hexagonal GeSe: theory against experiment

### Highest zone-center phonon (calculated without LO-TO splitting)
| source | value | notes |
|---|---|---|
| experiment | 269 cm⁻¹ | gamma, hexagonal layered, Raman spectroscopy |
| r²SCAN+rVV10 | 258.8 cm⁻¹ | calculated |
| DFT (LDA) | 259.2 cm⁻¹ | calculated |
| rVV10 | 240.3 cm⁻¹ | calculated |